Simulation summary

GaBiO3 (I4/m) by optB86b-vdW => energy of formation -1.63 eV per atom
(01-12)-oriented Pd8NiSr3 surface (R3m) by PBEsol => surface energy 1.33 J/m²
Nb2ZrO7 (Pnna) by r2SCAN+rVV10 => density 5.27 g/cm³, energy above competing phases 41 meV/atom, cohesive energy 7.10 eV/atom
CdIn2S4 (Fd-3m) by r2SCAN => volume 23.2 Å³ per atom [experiment: volume 22.48 Å³/atom (diffraction)]
Fe9Y2Ce (R-3m) by r2SCAN => net moment 1.53 μB per atom
TaTiCrS2 (I4mm), double counting: fixed, bands: pbesol, kelvin: 600 by PBEsol+DMFT at 600 K with a fixed double counting => magnetic ions' share of the states at the poorer edge of the gap by DMFT, taken as 0 if there is no gap or a wide band sets it 0.00 %
Mn2GeO4 (P-42m) by r2SCAN => volume 13.8 Å³ per atom
MgTe (magnesium telluride) (F-43m) by r2SCAN+rVV10 => theoretical least direct gap 3.10 eV [experiment: band gap 3.5 eV (quoted in the Experimental column of Table 1)]
HfSrS4 (P2_1) by r2SCAN+rVV10 => density 5.24 g/cm³, energy above competing phases 95 meV/atom, cohesive energy 5.16 eV/atom
Rh2Co3Fe3 (R-3m) by r2SCAN => density 9.20 g/cm³, energy above competing phases 84 meV/atom, cohesive energy 4.97 eV/atom, states at Fermi level 0.73 per eV per atom
(100)-oriented Mn3W2Li4H18 surface (Imm2), spin polarization neglected by r2SCAN => work function 4.61 eV
HfNiBeS4 (P3m1) by r2SCAN+rVV10 => volume 17.6 Å³ per atom